| Compound | Symmetry | System | Functional | Remark | Result | measured |
|---|---|---|---|---|---|---|
| Zn3Ta2O8 | C2/c | H replacing O (site 3 of 4), 1 of 16 replaced | GW (G0W0@r2SCAN) | - | calculated widest gap near the Fermi level 3.448 eV; calculated gap between filled and empty levels 1.607 eV | undoped Zn3Ta2O8 (C2/c): band gap = 4.5 eV (powder, UV-Vis diffuse reflectance) |
| BaTiS4(001) surface | C2/c | thickness t = 11.1 Å | r2SCAN+D3(BJ) | - | ionization energy 5.4 eV | - |
| Au5Al(10-10) surface | P-62m | thickness t = 8.6 Å | r²SCAN | doubtful: it includes the strain energy of another functional's geometry | surface energy 1.0 J/m² | - |
| SnGeO3 | P21/c | - | rVV10 | - | formation energy -1.6 eV per atom | - |
| Ag2PbBr4(110) surface | C2/m | thickness t = 12.7 Å | vdW-DF2 | - | electron affinity 4.4 eV | - |
| Bi2O2ClBr | P4mm | 2D sheet, layer count 2 | r2SCAN+rVV10 | doubtful | hole mass (harmonic mean over directions) 1.073 m_e | - |
| Sr2AuGa4Ge3 | P-4m2 | Hg replacing Au, 1 of 4 replaced | r²SCAN | - | substitution energy 0.7 eV | - |
| U4Re7Si6 | Im-3m | Ga replacing Si, 1 of 12 replaced | PBEsol | - | density of states within about 0.4 eV of the Fermi level 0.899 states/eV per atom | - |